First-principles data

crystal & space group & experiment & theory & remark & volume per atom [A^3/atom] \\
\hline
PrTiGe & P4/nmm, #129 & volume 22.24 Å³/atom (diffraction) & r²SCAN & doubtful: the cell isn't fully relaxed & 23.3 \\